Calculated properties

In the lab, GaTe (C2/m) shows a highest zone-centre phonon of 284 cm⁻¹ (Raman scattering). When monoclinic GaTe is calculated with PBEsol, harmonic, on the crystal relaxed again in that (remark: without LO-TO splitting), the highest-frequency Γ mode without LO–TO splitting is 278 cm⁻¹.
In experiments on CaH2O2 (P-3m1), the highest zone-centre phonon is 3640 cm⁻¹ (portlandite, powder, FTIR transmittance in KBr pellet). We ran r2SCAN+D3 on trigonal CaH₂O₂ [P3̄m1, trigonal] (remark: without LO-TO splitting) and found that its highest-frequency Γ mode without LO–TO splitting is 3805 cm⁻¹.
Experiment gives Mn2O4Zn (I41/amd) a highest zone-centre phonon of 679 cm⁻¹ (tetragonal spinel, ceramic, 300 K, micro-Raman scattering). When tetragonal Mn₂O₄Zn [I4₁/amd, tetragonal] is calculated with GGA-PBEsol (remark: without LO-TO splitting), the highest-frequency Γ mode without LO–TO splitting is 655 cm⁻¹.
Experimentally, CsI (Pm-3m) has a highest zone-centre phonon of 63.71 cm⁻¹ (measured phonon dispersion). We ran AM05 on B2 CsI (remark: without LO-TO splitting) and found that its highest-frequency Γ mode without LO–TO splitting is 46 cm⁻¹.
In experiments on MnO3Ti (R-3), the highest zone-centre phonon is 684 cm⁻¹ (ilmenite, ceramic, 300 K, Raman spectroscopy). When ilmenite-type MnO₃Ti is calculated with r2SCAN0 (remark: without LO-TO splitting), the highest-frequency Γ mode without LO–TO splitting is 722 cm⁻¹.
Experimentally, NaF (Fm-3m) has a highest zone-centre phonon of 250.5 cm⁻¹. When rock-salt NaF [Fm-3m] is calculated with revPBE+D3 (remark: without LO-TO splitting), the highest-frequency Γ mode without LO–TO splitting is 247 cm⁻¹.
Experiment gives Mg2Si (Fm-3m) a highest zone-centre phonon of 267 cm⁻¹ (at 300 K). When cubic Mg₂Si is calculated with vdW-DF3-opt2 (remark: without LO-TO splitting), the highest-frequency Γ mode without LO–TO splitting is 276 cm⁻¹.
Measurements on CuLaO2 (R-3m) find a highest zone-centre phonon of 652 cm⁻¹ (3-layer polytype, powder, Raman). When delafossite CuLaO₂ is calculated with AM05 (remark: without LO-TO splitting), the highest-frequency Γ mode without LO–TO splitting is 644 cm⁻¹.